{"compound": "monoclinic LaP₃O₉", "space_group": "C2/m, No. 12", "method": "r2SCAN", "ΔEf [eV/atom]": -2.72}
{"compound": "tetragonal Mo₂B", "method": "r2SCAN", "atomic volume [A^3/atom]": 12.2, "expt.": "volume 12.15 Å³/atom (diffraction)"}
{"compound": "monoclinic PbBr₂", "space_group": "C2/m, No. 12", "method": "r2SCAN+rVV10", "ΔEf [eV/atom]": -1.01, "expt.": "PbBr2 (orthorhombic, Pnma): formation enthalpy -278.7 kJ/mol (298 K)"}
{"compound": "orthorhombic TaVO₅", "space_group": "Cmcm, No. 63", "method": "r2SCAN", "position of the strongest infrared absorption line [cm^-1]": 720, "band strength A of the most intense infrared absorption [km/mol per formula unit]": 3754, "total IR intensity per unit volume [km/mol per Å³]": 137.78, "strongest IR peak intensity normalized to the sum of all IR intensities [%]": 23, "highest Γ-point phonon frequency without LO–TO splitting [cm^-1]": 1063}
{"compound": "orthorhombic Cu₂SiS₃", "space_group": "Imm2, No. 44", "method": "HSE06", "calculated smallest direct gap [eV]": 1.23, "theoretical density [g/cm^3]": 3.90, "formation energy ΔEcp relative to the most competing phases [meV/atom]": 14, "expt.": "Cu2SiS3 (Cc): band gap 2.56 eV (powder); Cu2SiS3 (wurtzite, P63mc): density 3.81 g/cm³ (300 K, high-temperature allotrope)"}
{"compound": "orthorhombic LiSr₂CuN₂", "space_group": "Pmmm, No. 47", "method": "r2SCAN+rVV10", "theoretical density [g/cm^3]": 4.32, "formation energy ΔEcp relative to the most competing phases [meV/atom]": 40, "E_coh [eV/atom]": 3.81}
{"compound": "tetragonal TcAuZn₂", "space_group": "P4/mmm, No. 123", "method": "r2SCAN", "remark": "the magnetic order is undecided", "max. atomic moment [μ_B]": 0.62, "net magnetization [T]": 0.00, "abs((N_↑ − N_↓)/(N_↑ + N_↓)) at EF [%]": 0.0, "ferromagnetic stabilization energy relative to the lowest competing magnetic order [meV per magnetic atom]": -1}
{"compound": "orthorhombic AgGaO₂", "space_group": "Pna2₁, No. 33", "method": "HSE06", "calculated electronic band gap [eV]": 1.86, "expt.": "band gap 2.19 eV (powder)"}